With HSE12+SOC, we obtain for BaTaNbO₆ (Cm) a calculated smallest direct gap of 5.783 eV. With vdW-DF2, we obtain for Co₄Ni₄AsP₃ (I4mm) (remark: doubtful: the average over energy may be far from the value at the Fermi level itself, and can even change the other way) a density of states within about 0.4 eV of the Fermi level of 0.530 states/eV per atom. With DFT-PBEsol, we obtain for VFeIrNi (P1̄) (remark: doubtful) a calculated band gap of 0.00 eV. With DFT-r2SCAN, we obtain for ordered Zn₀.₅Cd₀.₅O (P4/mmm) (+1.2% uniaxial strain along [001]) a calculated band gap of 0.00 eV. With MVS, we obtain for SrZnB₂O₅ (C2) an electron effective mass of 0.51 electron masses. Calculations on Na2CuNbS4 (I-42m) with DFT-PBEsol yield a static dielectric constant of 9.9. With DFT-HSE06, we obtain for ordered Ba₀.₅Ca₀.₅O₂ (Cmmm) a calculated band gap of 4.27 eV. With rVV10, we obtain for TaHfMoS6 (P3m1) (on the lattice of TaTiMoS6) (remark: without LO-TO splitting) a highest zone-center phonon of 421 cm⁻¹. With DFT-HSE06, we obtain for Cs₂KCo₃Se₆ (C2/m) (+2.4% biaxial strain in the (100) plane) a calculated band gap of 1.37 eV. With DFT-r2SCAN, we obtain for Cs₃K₃Br₂ClI₃ (Cm) an electron effective mass of 0.38 electron masses. With DFT-HSE06, we obtain for YFe₂P₂ (I4/mmm) a volume of 13.4 Å³ per atom. Calculations on Sr₂SnSiGe (Pm) with PET-MAD-S 1.6 (machine-learned potential) (remark: without LO-TO splitting) yield a highest zone-center phonon of 352 cm⁻¹. With WC, we obtain for Au₂Ag₅ (C2/m) a density of states within about 0.2 eV of the Fermi level of 0.264 states/eV per atom. Calculations on W₃MoS₃Se₅ (P3m1) (+2% biaxial strain in the (0001) plane) with r2SCAN+D3(BJ) yield a strain normal to the (0001) plane of -0.773 %. With DFT-PBEsol, we obtain for NbZr3C2N2 (Cmmm) (on the lattice of HfZr3C2N2) a density of states within about 0.2 eV of the Fermi level of 0.327 states/eV per atom. Calculations on stannite Cu2HgGeS4 (I-42m) with DFT (LDA) yield a volume of 18.9 Å³ per atom. Measurements on it find a volume of 19.84 Å³/atom (diffraction). With DFT-HSE06, we obtain for YScO₃ (Imma) a lowest optical phonon at the zone centre (negative if imaginary) of -101.4 cm⁻¹. Calculations on thortveitite-type Sc2Ge2O7 (C2/m) (+3% biaxial strain in the (100) plane) with DFT-r2SCAN yield a volume of 12.8 Å³ per atom. With BLYP, we obtain for VNi2 (Cmcm) a density of states within about 0.2 eV of the Fermi level of 0.793 states/eV per atom, a spin polarisation near the Fermi level of 8.66 % and a largest spin moment on one atom of 0.400 μB. Calculations on SrMgZn2H7F (Amm2) with DFT-r2SCAN (remark: doubtful: the cell and its end members may not have kept one structure) yield an energy of mixing from SrMgZn2F8 and SrMgZn2H8 in the Cmmm structure of -10.58 meV/atom. With DFT-HSE06, we obtain for TiRhPtAu (Pmmm) (on the lattice of ZrRhPtAu) a calculated band gap of 0.00 eV. With PBEsol+DMFT, we obtain for SrPtPdGa₂ (I4̄m2) a largest lasting moment of a d shell in the paramagnet of 0.019 μB, a largest instantaneous moment of a d shell of 0.701 μB and a mass enhancement of the quasiparticles of 1.006. Calculations on ordered Hf₀.₅Ti₀.₅Te₂ (Imm2) with DFT-r2SCAN yield a formation energy of -0.69 eV per atom. Calculations on SrSiAsP (I2₁2₁2₁) with r2SCAN+D3(BJ) yield a formation energy of -0.80 eV per atom.